formula; symmetry; case; theory; volume [Å³/atom]; observed
Ta4Au; I4/m; +2% biaxial strain in the (110) plane; DFT-PBEsol; 17.8; -
K2CaZrS4; P2/m; -; DFT-PBEsol; 24.0; -
Cs2F6Hf; P-3m1; -; r2SCAN+D3(BJ)-ATM; 19.2; volume 19.65 Å³/atom (diffraction)
Br4Cs2I2MgZn; I4/mmm; -; MACE-MPA-0+D3(BJ) (machine-learned potential); 33.3; -
HfNZr; Pmn21; -; r2SCAN+SOC; 15.7; -
Pb5S4Se2Sn; P-3m1; -; LC-ωPBE; 26.7; -
gamma-GeMg2O4; -; -; DFT (LDA); 9.8; volume 10.01 Å³/atom (diffraction)
InSiZr6; Pm-3; -; DFT-PBEsol; 20.5; -
Cl2H5N; Imm2; -; PET-MAD-S 1.6+D3(BJ) (machine-learned potential); 13.7; -
Au7Ni; Fm-3m; -; LAK; 18.2; -
AlCuHg2S4; I-42m; -; MACE-MPA-0 (machine-learned potential); 22.8; -
NiSi2; Pnnm; -; DFT (LDA); 13.0; NiSi2 (Fm-3m): volume 13.17 Å³/atom (diffraction)
Al3Fe4In3Mn2; I4/mmm; -; DFT-PBEsol; 14.0; -
AgInSr; Imm2; -; PET-OMAD-S (machine-learned potential); 26.6; -
B1 FLi; -; biaxially strained by +0.8% in the (110) plane; DFT-PBEsol; 8.1; unstrained FLi (Fm-3m): volume 8.17 Å³/atom (diffraction)
Hf2Ti2GeSi; P4mm; -; DFT (r2SCAN); 17.4; -